Calculated properties

DFT (PBEsol) predicts that ordered Mg0.5Zn0.5O (space group P4mm, no. 99) (+1.5% uniaxial strain along [001]) has an elastic strain energy of 1.179 meV atom⁻¹ and a stress along the uniaxial loading direction (positive for tension) of 2.736 GPa.
MACE-MPA-0 (machine-learned potential) predicts that In3PAs2 (space group C2221, no. 20) has an E_f of -0.25 eV per atom.
DFT (PBEsol) gives AgAl3 (space group Cmmm, no. 65) (-0.8% uniaxial strain along [010]) a lattice parameter a of 5.699 Å, a b of 7.939 Å, a lattice constant c of 2.865 Å, a density ρ of 4.838 g/cm^3, an average nearest-neighbor distance ⟨d_NN⟩ of 2.832 Å and a min. Al–1NN distance of 2.832 Å.
SCAN predicts that Ru2Ir3Si10 (space group I4/mmm, no. 139) (on the lattice of Ru2Co3Si10) has a density of states within about 0.4 eV of the Fermi energy of 0.351 states/eV per atom.
GLLB-SC gives Mg4GeSiO8 (space group P3m1, no. 156) (+1.6% uniaxial strain along [0001]) a reciprocal of the direction-averaged inverse hole effective mass of 7.197 mₑ.
DFT (PBEsol) gives InGaAlP3 (space group P3m1, no. 156) a V/N of 21.9 Å³/atom.
LAK gives magnesium thiochromite (MgCr2S4) (space group Fd-3m, no. 227) a V/N of 19.4 Å³/atom.
HSE06@PBE predicts that TaNbO5 (space group Pmm2, no. 25) has a calculated band gap of 3.50 eV.
DFT (r2SCAN) gives CaNS3 (space group R-3, no. 148) a density of states within about 0.2 eV of the Fermi energy of 0.139 states/eV per atom.
PBE+D3(BJ) predicts that Ag5CuSn2 (space group Pm) (remark: doubtful: the k-mesh, or the interpolation on it, may be too coarse) has a density of states within about 0.2 eV of the Fermi energy of 0.256 states/eV per atom.
PBE+U gives RbMnV2O7 (space group P2/c, no. 13) a V/N of 13.5 Å³/atom.
MACE-MPA-0 (machine-learned potential) gives a 2D sheet of lanthanum dibromide (LaBr2) (+1% biaxial strain in its plane) an elastic strain energy of 1.014 meV atom⁻¹ and an average in-plane stress σ_2D (+ tensile, − compressive) of 0.330 N/m.
GFN1-xTB (tight binding) predicts that WMoS2Se2 (space group P3m1, no. 156) (+1.2% biaxial strain in the (0001) plane) has an elastic strain energy of 3.139 meV atom⁻¹ and a mean in-plane stress σ_∥ (positive = tensile) of 2.233 GPa.
DFT (PBE) predicts that SnGeO4 (space group Cmmm) (+1.5% uniaxial strain along [001]) has an elastic strain energy of 2.129 meV atom⁻¹ and a stress along the uniaxial loading direction (positive for tension) of 3.880 GPa.
DFT-LDA gives Pb2SnZrO6 (space group P4/mmm) a calculated E_g^dir of 2.323 eV.
SevenNet-0 (machine-learned potential) gives La2ScAlO6 (space group I4/m, no. 87) a V/N of 12.2 Å³/atom.
DFT (PBE) predicts that L12 Pt3Ga (space group Pm-3m) (+4.5% uniaxial strain along [001]) (remark: doubtful) has an elastic strain energy of 17.49 meV atom⁻¹.
DFT (PBEsol) predicts that tantalum pentoxide (Ta2O5) (space group Pmmn, no. 59) (-1.5% biaxial strain in the (100) plane) has a reciprocal of the direction-averaged inverse hole effective mass of 2.041 mₑ, an elastic strain energy of 9.801 meV atom⁻¹ and a mean in-plane stress σ_∥ (positive = tensile) of -7.552 GPa.
Stillinger-Weber (force field) gives ordered CdS0.8Te0.2 (space group R3m, no. 160) a V/N of 26.5 Å³/atom.
DFT (PBEsol) gives CuAlNBr (space group I212121, no. 24) an E_f of -0.59 eV per atom.
DFT (PBEsol) predicts that ordered MoS1.5Se0.5 (space group P3m1, no. 156) (-3% biaxial strain in the (0001) plane) has a calculated band gap of 0.72 eV. As measured, MoS1.5Se0.5 (alloy, P63/mmc) has an optical gap of 1.79 eV (1 layer, photoluminescence).
DFT-LDA predicts that 2H-silicon carbide (space group P63mc, no. 186) (-0.5% uniaxial strain along [0001]) has a lowest optical phonon frequency at Γ (imaginary shown as negative) of 264.3 cm^-1.
DFT (PBEsol) predicts that RuCoSi4 (space group P4/mmm, no. 123) has a V/N of 13.5 Å³/atom.
PET-MAD-S 1.6 (machine-learned potential) predicts that a sheet of YCI (+4.5% uniaxial strain in its plane, at right angles to a shortest lattice vector) has an elastic strain energy of 9.736 meV atom⁻¹ and a uniaxial stress (tension positive) of 2.938 N/m.
DFT (PBEsol) gives a 2D sheet of GeSb2STe3 (-1.6% uniaxial strain along a shortest lattice vector) (remark: doubtful) a conduction band minimum below the vacuum level of 4.17 eV.
PET-OMat-S (machine-learned potential) predicts that Ti2HfCN2 (space group P-3m1) has a shear modulus (VRH average) of 164.8 GPa, a Hill-averaged Young's modulus of 404.5 GPa, a second-order elastic constant C11 of 464.1 GPa, a second-order elastic constant C12 of 137.7 GPa, a second-order elastic constant C13 of 142.8 GPa and a second-order elastic constant C33 of 448.9 GPa.
PET-OMAD-S (machine-learned potential) gives ordered MgSe0.8Te0.2 (space group I-4m2, no. 119) a B_0 of 43 GPa.
MACE-MPA-0 (machine-learned potential) gives CoPtCu2 (space group Cmmm, no. 65) a V/N of 12.9 Å³/atom.
rSCAN gives InBN2 (space group R3m, no. 160) a V/N of 10.5 Å³/atom.
revPBE gives PtHgSe2 (space group C2/m, no. 12) a calculated E_g^dir of 1.194 eV.
PBE+D3(BJ) predicts that Pt3SSe3Te2 (space group P3m1, no. 156) (+1.5% biaxial strain in the (0001) plane) has a lattice parameter a of 3.901 Å, a lattice constant c of 14.33 Å, a density ρ of 9.758 g/cm^3, an average nearest-neighbor distance ⟨d_NN⟩ of 2.572 Å, a min. Te–1NN distance of 2.630 Å and a distance from tellurium to the furthest atom in its first coordination sphere of 2.640 Å.
PET-MAD-S 1.6+D3(BJ) (machine-learned potential) gives Tl2PbSnICl5 (space group Pmmm, no. 47) a V/N of 36.1 Å³/atom.